At the derived from a Pourbaix diagram (r2SCAN+U, with tabulated energies of ions and oxides) level, Cu2Mn3O8 in #12 shows a largest thermodynamic driving force for aqueous decomposition at pH 14 over the 0.6 to 1.5 V potential window, normalized per Mn atom of 0.72 eV.
At the r²SCAN level, RbPaF6 in #163 shows a net magnetization of 0.0 μB/atom.
At the r²SCAN level, Hf2AgCd in P4/nmm shows a formation energy from the elements of -0.1 eV/atom.
At the r2SCAN+rVV10 level, NaMo3O6 in P21/m shows a ρ_calc of 5.42 g/cm³, a ΔE vs. competing phases of 52 meV/atom, an atomization energy per atom of 5.68 eV/atom and an electronic DOS g(EF) of 0.18 per eV per atom.